DFT (LDA) predicts that the (11-20) face of cadmoselite (CdSe) (8.6 Å thick film) has an ionization energy of 6.01 eV. As measured, CdSe (wurtzite, P63mc) has an ionisation energy of 6.62 eV (photothreshold).
HSE06@PBE gives a free-standing 2D crystal of Sb<sub>2</sub>S<sub>3</sub> an ionization energy of 5.87 eV.
DFT-r2SCAN predicts that InBPAs (11-20) (P3m1) (5.6 Å thick film) has an ionization energy of 5.10 eV.
DFT-r2SCAN gives TiO<sub>2</sub> (0 0 1) (Pnma) (9.0 Å thick film) an ionization energy of 6.89 eV. Measurements on TiO2 (P42/mnm) find an ionisation energy of 7.36 eV (single crystal, (001) face, photoelectron spectroscopy).
DFT (LDA) gives zinc blende HgTe (1 1 0) (4.7 Å thick film) an ionization energy of 5.15 eV. In the lab, HgTe (F-43m) shows an ionisation energy of 5.5 eV (photoelectric threshold).
DFT-PBE predicts that monoclinic Cu<sub>2</sub>GeS<sub>3</sub> (0 1 0) (Cc) (17.0 Å thick film) has an ionization energy of 5.04 eV.
DFT-r2SCAN predicts that the (11-20) surface of PbCdSSe (R3m) (10.6 Å film) has an ionization energy of 5.43 eV.
PBE0@PBE predicts that a free-standing 2D crystal of ordered Hf<sub>0.5</sub>Zr<sub>0.5</sub>Se<sub>2</sub> (C2/m) (thickness of 2 layers) has an ionization energy of 6.24 eV.
SCAN predicts that rutile SnO<sub>2</sub> (1 1 0) (P4<sub>2</sub>/mnm) (10.1 Å thick film) has an ionization energy of 7.60 eV. Measurements on SnO2 (P42/mnm) find an ionisation energy of 8.6 eV.
DFT-r2SCAN gives a (111) thin film of Rb<sub>2</sub>S (approx. thickness 9 Å, Cs instead of the outermost Rb) an ionization energy of 2.53 eV.
DFT-PBE predicts that ordered Mg<sub>0.8</sub>Zn<sub>0.2</sub>S (1 0 0) (C2/m) (5.3 Å thick film) has an ionization energy of 5.05 eV.
DFT-r2SCAN predicts that a free-standing 2D crystal of ordered Hf<sub>0.75</sub>Ti<sub>0.25</sub>S<sub>2</sub> (P-3m1) (thickness of 2 layers) has an ionization energy of 6.49 eV.